Calculated properties

1. ZrSi3O8 (P3, no. 143), +0.8% uniaxial strain parallel to [0001]: DFT-PBE volume 19.2 Å³/atom
2. Fe2GeO5 (Cmc2_1, no. 36): PBE+U volume 11.2 Å³/atom
3. fluorite cadmium difluoride: rev-vdW-DF2 volume 13.5 Å³/atom; vs observed: volume 13.03 Å³/atom (diffraction)
4. InAsAl2N4 (P-42m, no. 111): DFT (LDA) volume 12.5 Å³/atom
5. TaSi5C6 (P3m1, no. 156): DFT-PBEsol volume 11.0 Å³/atom
6. CdSnSeTe (P4/nmm, no. 129): rev-vdW-DF2 volume 27.7 Å³/atom
7. SiGe3 (P3m1, no. 156): DFT-PBEsol volume 22.0 Å³/atom
8. Cu3YBa2O8 (P4/mmm, no. 123), under an applied pressure of 2 GPa: DFT-r2SCAN volume 12.2 Å³/atom
9. Janus SnSSe (P3m1, no. 156): optB88-vdW volume 25.5 Å³/atom
10. Os2ReYSi2 (Cmmm, no. 65): PET-OMAD-S (machine-learned potential) volume 16.1 Å³/atom
11. PdTi3Si4 (Pm, no. 6), +2% (001) biaxial strain: DFT-PBEsol volume 14.7 Å³/atom
12. NiFe3B2 (Cmcm, no. 63), -2% (001) biaxial strain: PET-OMat-S (machine-learned potential) volume 8.8 Å³/atom
13. TiNbHf2O8 (P-42m, no. 111), -0.8% uniaxial strain parallel to [001]: DFT-PBE volume 10.8 Å³/atom
14. Ti2GeSi3 (Amm2, no. 38): DFT-PBE volume 14.9 Å³/atom
15. MgGeZnO3 (P3m1, no. 156): DFT-PBEsol volume 13.1 Å³/atom
16. AlGa2Mn (Fm-3m, no. 225): DFT-PBE (remark: not the ground state) volume 16.5 Å³/atom
17. PbSiP2 (R3m, no. 160), under an applied pressure of 1 GPa: PET-OMAD-S+D3(BJ) (machine-learned potential) volume 23.5 Å³/atom
18. Hg4S2SeTe (P3m1, no. 156), P3m1 configuration, 30% heteroatomic pairs: DFT-PBE volume 30.6 Å³/atom
19. Mg3CuO4 (C2/m): DFT-PBEsol volume 9.3 Å³/atom
20. AlInGaN3 (C2/m, no. 12): DFT-PBEsol volume 10.1 Å³/atom
21. WHf4Si5 (R-3m, no. 166), under an applied pressure of 6 GPa: DFT-PBEsol volume 17.2 Å³/atom
22. GeSiN2O (Cm), -0.5% biaxial strain in the (001) plane: DFT-PBEsol volume 12.7 Å³/atom
23. SrLi4S2Br2 (P4/mmm, no. 123): SevenNet-0+D3(BJ) (machine-learned potential) volume 22.2 Å³/atom
24. Ti2CaSrO6 (Cmcm, no. 63): MACE-MPA-0 (machine-learned potential) volume 11.9 Å³/atom
25. ZnMgSi2N4 (Pc, no. 7), +1.2% uniaxial strain parallel to [010]: DFT-PBEsol volume 10.6 Å³/atom
26. magnesium silicofluoride (P4/mmm, no. 123): DFT (LDA) volume 12.9 Å³/atom
27. SnZnSe2 (P-6m2): DFT (LDA) volume 28.7 Å³/atom
28. Ni2LaP2 (I4/mmm, no. 139), +2% uniaxial strain parallel to [110]: PET-MAD-S 1.6 (machine-learned potential) (remark: doubtful: it relaxed to a cell whose proportions differ from the given one's by over 8%) volume 15.9 Å³/atom; vs observed: unstrained Ni2LaP2 (I4/mmm): volume 15.47 Å³/atom (diffraction)
29. VTlC2 (R3m, no. 160): PET-OMat-S (machine-learned potential) volume 14.8 Å³/atom
30. Sn2GeSi4 (R3m), -0.5% biaxial strain in the (0001) plane: DFT-PBE volume 24.7 Å³/atom
31. PbGe3 (P-4m2, no. 115): DFT (LDA) volume 25.4 Å³/atom
32. LaCo3B4O12 (R32), +1% biaxial strain in the (0001) plane: DFT-PBEsol volume 9.3 Å³/atom